According to PET-MAD-S 1.6 (machine-learned potential), tetragonal La2AsF2Cl (space group P4mm) (remark: without LO-TO splitting) has a highest Γ-point phonon frequency of 288 cm⁻¹. According to PBEsol, monoclinic AlBN2 (space group Cm) (-0.8% biaxial strain in the (100) plane) (remark: without LO-TO splitting) has a highest Γ-point phonon frequency of 1141 cm⁻¹. According to PET-OMat-S (machine-learned potential), cubic MgIn2O4 (space group Fd-3m) (on the lattice of CdIn2O4) (remark: without LO-TO splitting) has a highest Γ-point phonon frequency of 498 cm⁻¹. According to PBEsol, NiAs2 (space group C2/c) (+3% uniaxial strain along [001]) (remark: without LO-TO splitting) has a highest Γ-point phonon frequency of 305 cm⁻¹. According to PBEsol, Al2PAs (space group R3m) (on the lattice of Ga2PAs) (remark: without LO-TO splitting) has a highest Γ-point phonon frequency of 424 cm⁻¹. At the SevenNet-l3i5 (machine-learned potential) level, tetragonal Th3Si2 (space group P4/mbm) (-2% biaxial strain in the (100) plane) (remark: without LO-TO splitting) shows a highest Γ-point phonon frequency of 325 cm⁻¹. In the lab, LiCl (Fm-3m) shows a highest zone-centre phonon of 201 cm⁻¹ (film, far-infrared transmission). According to PBE, rock salt LiCl (space group Fm-3m) (remark: without LO-TO splitting) has a highest Γ-point phonon frequency of 170 cm⁻¹. At the EAM (force field) level, D022 TiAl3 (remark: doubtful: it relaxed to a cell whose proportions differ from the given one's by over 8%; without LO-TO splitting) shows a highest Γ-point phonon frequency of 386 cm⁻¹. At the PBE level, KO3Br (space group R3m) (remark: without LO-TO splitting) shows a highest Γ-point phonon frequency of 759 cm⁻¹. At the PET-OMAD-S (machine-learned potential) level, TiSi (space group Cmmm) (+3.38% shear strain between [010] and [001]) (remark: without LO-TO splitting) shows a highest Γ-point phonon frequency of 371 cm⁻¹. At the PBEsol level, rhombohedral NaLiNb2O6 (space group R3) (remark: without LO-TO splitting) shows a highest Γ-point phonon frequency of 893 cm⁻¹. At the PET-MAD-S 1.6 (machine-learned potential) level, hexagonal LiAuTe (space group P6_3/mmc) (remark: without LO-TO splitting) shows a highest Γ-point phonon frequency of 201 cm⁻¹.